Computed values

Al₄CuNiW₂ (space group #123), under biaxial strain of +1.6% in the (001) plane, other dimensions fixed by GGA-PBEsol -> density of states within about 0.2 eV of the Fermi level 0.796 states/eV per atom, energy relative to the unstrained cell 7.999 meV/atom, mean in-plane stress, positive in tension 5.740 GPa
ClCu (space group #129) by DFT-LDA (remark: without LO-TO splitting) -> highest zone-center phonon 267 cm-1 [measured: ClCu (F-43m): highest zone-centre phonon 173 cm⁻¹ (single crystal, 80 K, Raman)]
defect pyrochlore AgO₃Ta, -2.4% (110) biaxial strain by GGA-PBE -> calculated smallest direct gap 1.453 eV
GeMoSi₅W₂ (space group #8) by LAK -> density of states within about 0.2 eV of the Fermi level 0.068 states/eV per atom
α-NaS (space group #189), uniaxial [11-20] strain of +2% by GGA-PBE (remark: doubtful: it includes the strain energy of another functional's geometry) -> energy relative to the unstrained cell -0.011 meV/atom
BiSbTe₃ (space group #26), -0.8% (001) biaxial strain by PBE+D3(BJ) -> volume 32.3 Å³/atom
HgS₂Zn (space group #186), uniaxial [11-20] strain of +1.6% by WC -> volume 22.6 Å³/atom
BHf₂Ir₃Li₃ (space group #160) by PET-OMat-S (machine-learned potential) -> bulk modulus 147 GPa
Al₅AsPSb₃ (space group #160) by GGA-PBEsol -> electron effective mass 0.12 m_e
Cd₂MnS₃ (space group #119) by r2SCAN+rVV10 (remark: doubtful) -> hole mass (harmonic mean over directions) 1.681 m_e
N₈SiTi₅ (space group #82), uniaxial [100] strain of +1% by GGA-PBE (remark: doubtful) -> hole mass (harmonic mean over directions) 1.470 m_e
wurtzite SiGe (space group P63mc) by GFN1-xTB (tight binding) -> calculated smallest direct gap 1.050 eV
AsO₆Sr₂V (space group #123) by MACE-MPA-0 (machine-learned potential) -> elastic constant C44 91.90 GPa, Poisson's ratio (Hill average) 0.271, longitudinal speed of sound in a polycrystal 6.724 km/s, transverse speed of sound in a polycrystal 3.766 km/s, elastic Debye temperature 542.4 K
CuSb₂Si (space group #123), 6 GPa by GGA-PBEsol -> change in volume -6.046 %
CdS₄Sc₂ (space group #1) by MACE-MPA-0 (machine-learned potential) -> volume 27.3 Å³/atom
Ba₂O₆PbRu (space group #123) by vdW-DF-C09 -> magnetic moment 0.26 μB/atom
F₆LiMg₂Na (space group #38) by DFT-LDA (remark: doubtful) -> hole mass (harmonic mean over directions) 2.155 m_e
Ge₂MoSi₄W₂ (space group #8) by GGA-PBE -> calculated band gap 0.00 eV
C₃Hf₄N (space group #166), +1.2% (11-20) biaxial strain by PET-OMat-S (machine-learned potential) -> energy relative to the unstrained cell 5.719 meV/atom, mean in-plane stress, positive in tension 6.111 GPa
GaInS₂ (space group #160) by vdW-DF-cx -> elastic constant C13 13.49 GPa, elastic constant C33 37.72 GPa, elastic constant C44 12.07 GPa
Co₂I₂OSe (space group #25) by rev-vdW-DF2 -> formation energy -0.44 eV/atom
CdO₃Zn₂ (space group #156) by PET-OMat-S (machine-learned potential) -> volume 13.8 Å³/atom
AlAs₄GaIn₂ (space group #6), -1.5% (100) biaxial strain by GGA-PBE -> energy relative to the unstrained cell 5.017 meV/atom, mean in-plane stress, positive in tension -1.950 GPa
AlGa₃N₄ (space group #156), uniaxial [11-20] strain of -2.25% by AM05 -> calculated smallest direct gap 2.267 eV [measured: AlGa3N4 (alloy, P63mc): band gap 3.95 eV (film, 106 nm, 300 K, spectroscopic ellipsometry)]
TiVZn₆ (space group #123) by GGA-PBEsol -> density of states within about 0.2 eV of the Fermi level 0.671 states/eV per atom
alpha-Mg₃Sb₂, -0.75% (0001) biaxial strain by r2SCAN meta-GGA -> strain normal to the (0001) plane 0.369 %
H₄Na₂Pt (space group #139), +1.5% (100) biaxial strain by GGA-PBE (remark: doubtful) -> hole mass (harmonic mean over directions) 2.242 m_e
InGa3S4 (space group P3m1) by PET-MAD-S 1.6+D3(BJ) (machine-learned potential) -> lowest optical phonon at the zone centre (negative if imaginary) 23.38 cm⁻¹
GeHfO₄ (space group #115) by MACE-MPA-0 (machine-learned potential) -> volume 10.8 Å³/atom [measured: GeHfO4 (I41/a): volume 10.34 Å³/atom (diffraction)]
Mo₃Se₂Te₆W (space group #8) by rev-vdW-DF2 (remark: doubtful) -> electron effective mass 0.53 m_e
GeSi₃Ti₃V (space group #6) by PET-OMat-S (machine-learned potential) -> lowest optical phonon at the zone centre (negative if imaginary) 140.0 cm⁻¹
AsCdHgI (space group #156) by PBE+D3(BJ) -> volume 34.0 Å³/atom